FeIr3 (No. 221), under uniaxial strain of +2.25% in the [110] direction by OFR2 => net moment 0.00 μB/atom
Co2PdPt (No. 123), under uniaxial strain of -1% in the [001] direction by PBEsol => net moment 1.10 μB/atom
FePd7 (I4/mmm) by PBEsol+SOC => net moment 0.65 μB/atom
CaGdPTe (No. 160) by HSE06 => net moment 1.75 μB/atom
MnPt7Si2 (I4/mmm), -1% uniaxial strain along [001] by SOGGA => net moment 0.42 μB/atom
BiMn2Na3O6 (No. 5), +0.75% isotropic strain within the (001) plane by mBJ => net moment 0.00 μB/atom
CrPt6Pb (P4/mmm) by PBEsol+SOC => net moment 0.35 μB/atom
L12 CoPt3, under uniaxial strain of +0.75% in the [110] direction by BEEF-vdW (remark: doubtful) => net moment 0.78 μB/atom; vs observed: unstrained Co0.25Pt0.75 (Pm-3m): saturation moment per atom 0.61 μB
Co3Ni (No. 187), (0001)-plane biaxial strain: +1%, cell clamped out of plane by r2SCAN-L => net moment 1.43 μB/atom
triiron boride (Fe3B) (No. 62), +2% isotropic strain within the (010) plane by HISS => net moment 1.96 μB/atom
Zr2VS4Te2 (Cm) by HSE06+D3(BJ) => net moment 0.19 μB/atom
CrPt6Re (No. 123) by r2SCAN => net moment 0.69 μB/atom
MnVSe3 (P21/m), +1.5% biaxial strain in the (001) plane by HSE06 => net moment 0.00 μB/atom
Ca2IrO6Ru (No. 12) by mBEEF => net moment 0.19 μB/atom
Mn2Ni2PdPt (No. 123), at 6 GPa by LDA (VWN) => net moment 1.38 μB/atom
AuMnSe4 (No. 10), uud spin arrangement by r2SCAN => net moment 0.21 μB/atom
Cl6Na2Os (No. 148), -1.5% isotropic strain within the (0001) plane by r2SCAN+rVV10 => net moment 0.22 μB/atom
Co3Hf2Mn (No. 166), (0001)-plane biaxial strain: -1.5%, cell clamped out of plane by PBEsol => net moment 0.37 μB/atom
cubic perovskite strontium ferrate(IV), -1% isotropic strain within the (111) plane by r2SCAN => net moment 0.77 μB/atom; vs observed: unstrained SrFeO3 (Pm-3m): saturation moment per atom 0.7 μB (in a saturating field, 4 K, pulsed-field magnetization along [111])
RuPd3Ge2Si2 (P4mm), +1.5% biaxial strain in the (001) plane by PBEsol => net moment 0.06 μB/atom
MnN2Se2 (C2/m), spins up-up-down by HSE12 => net moment 0.20 μB/atom
L10 iron platinum, at 4 GPa by r2SCAN => net moment 1.80 μB/atom; vs observed: FePt (P4/mmm) at ambient pressure: net moment 1.7 μB/atom
LaMnO6Sb (No. 149), at 9 GPa by PBEsol => net moment 0.33 μB/atom
B2 cobalt monosilicide, magnetic moments reversed on every other (110) plane by MN15-L => net moment 0.00 μB/atom